Simulation summary

A (110) slab of rock-salt NaCl in Fm-3m, #225 (4.0-Å-thick slab) was studied in LAK, where its calculated band gap equals 5.25 eV. Experimentally, bulk NaCl (rock salt, Fm-3m) has a band gap of 8.75 eV (mostly low-temperature values). Within DFT (PBE), a (111) slab of Al2Ti in Fm-3m, #225 (14.2-Å-thick slab) (remark: doubtful: the cells may differ in a second way, such as a distortion that only some of them made, so their differences needn't come from the stated change) is found to have a D(E) averaged from about 0.2 eV below to about 0.2 eV above E_F of 1.182 states/eV per atom. A sheet of As4TeSe5 was studied in DFT (PBEsol), where its calculated band gap equals 1.24 eV. Within DFT (PBE), tellurium incorporated on the antimony sublattice (TeSb) (site 1 of 2) in Ga3AsSb2 in P3m1, #156 (1 out of 8) is found to have a D(E) averaged from about 0.4 eV below to about 0.4 eV above E_F of 0.129 states/eV per atom. Within r2SCAN meta-GGA, the (010) surface of In3AsSb2 in Imm2 (6.9 Å film) is found to have an electron affinity (EA) of 4.39 eV. Within DFT (PBE), a (001) slab of C49 titanium disilicide in Cmcm, #63 (5.3-Å-thick slab) (remark: doubtful: it includes the strain energy of another functional's geometry) is found to have a γ_surf of 1.68 J/m^2. The (100) surface of LaRhGe3 in I4mm (4.4 Å film) was studied in WC, where its workfunction equals 4.14 eV. The neutral gallium self-interstitial (Ga_i) in GaSc5N6 in Pm, #6 (24-atom cell, chemical potentials of the pure elements) was studied in r2SCAN meta-GGA, where its defect formation enthalpy ΔH_f equals 4.66 eV. orthorhombic SrCuO2 was studied in DFT (PBE), where its length of lattice vector a equals 3.656 Å, its lattice constant b equals 16.27 Å and its unit cell dimension c equals 3.983 Å. As measured, SrCuO2 (Cmcm) has a = 3.577, b = 16.342, c = 3.918 Å (orthorhombic zigzag-chain, single crystal, Cmcm setting, on the paper's own axes). The (110) surface of L10 NiFe in P4/mmm (7.0 Å film) was studied in DFT (PBEsol), where its workfunction equals 4.71 eV. A neutral missing sulfur atom (VS) (site 5 of 5) in a sheet of W3S5Se (calculated in a cell of 27 atoms) was studied in DFT (PBE) (remark: doubtful), where its valence band maximum below the vacuum level equals 5.35 eV. A (110) slab of B3 aluminium arsenide (6.1-Å-thick slab) was studied in PBE+D3, where its electron affinity (EA) equals 5.11 eV. Experimentally, AlAs (F-43m) has an electron affinity of 3.5 eV (approximate value). Within DFT (PBEsol), Sr2HfRuO6 in I4/m, #87 is found to have a volume per atom of 12.7 Å^3/atom. The (100) surface of CoNiGeSi in P21 (9.2 Å film) was studied in DFT (PBE), where its workfunction equals 4.67 eV. The (11-20) surface of FeNiAs4 in R-3m (8.2 Å film) was studied in RPBE (remark: doubtful), where its workfunction equals 4.57 eV. Within DFT (PBE), CdHgSe2 in P-4m2, #115 is found to have a density ρ of 6.445 g/cm³, an average nearest-neighbor distance ⟨d_NN⟩ of 2.695 Å, an average distance from Hg to its 4 nearest neighbors of 2.713 Å and an average distance from Cd to its 4 nearest neighbors of 2.689 Å. A (010) slab of WSiGe in Cmmm, #65 (8.0-Å-thick slab) was studied in r2SCAN meta-GGA, where its D(E) averaged from about 0.2 eV below to about 0.2 eV above E_F equals 0.376 states/eV per atom. Within r²SCAN+D3(BJ), chlorine incorporated on the sulfur sublattice (ClS) in TiSSe in P-3m1, #164 (1 out of 8) is found to have a length of lattice vector a of 3.467 Å, a unit cell dimension c of 11.81 Å, a mean distance between the dopant and its 3 nearest neighbours of 2.547 Å and an atomic volume change ΔΩ/Ω_0 of 0.673 %. calcium manganate in Pnma, #62 was studied in r2SCAN meta-GGA (remark: not the ground state), where its highest spin moment of any atom equals 2.803 Bohr magnetons. As measured, it has an ordered moment of 2.75 μB (orthorhombic perovskite, for Mn). Within DFT (PBEsol), zirconium incorporated on the hafnium sublattice (ZrHf) in Mn2HfTiO6 in R3, #146 (1 out of 4) is found to have a net spin magnetisation per cell of 0.000 Bohr magnetons and a highest spin moment of any atom of 4.495 Bohr magnetons. Within DFT (PBEsol), TiSn3S4Te3Se in Cm is found to have a D(E) averaged from about 0.4 eV below to about 0.4 eV above E_F of 0.365 states/eV per atom and a ΔE_mix vs. C2/m TiSn3S4Te4 and C2/m TiSn3S4Se4 of 6.905 meV atom⁻¹. Within DFT (PBEsol), YNi2B2C in I4/mmm is found to have a length of lattice vector a of 3.502 Å, a unit cell dimension c of 10.32 Å, a density ρ of 6.294 g/cm³, an average nearest-neighbor distance ⟨d_NN⟩ of 1.846 Å and a shortest nearest-neighbor distance of 1.492 Å. Experimentally, it has a = 3.526 Å (diffraction). Within MS2, niobium incorporated on the hafnium sublattice (NbHf) (15-fold site) in Hf5Ga3 in P63/mcm, #193 (10% Nb substitution) is found to have a D(E) averaged from about 0.4 eV below to about 0.4 eV above E_F of 0.651 states/eV per atom. Within DFT (PBEsol), a (100) slab of Mg3H2Cl4 in I4/mmm, #139 (10.9-Å-thick slab) is found to have a γ_surf of 0.19 J/m^2.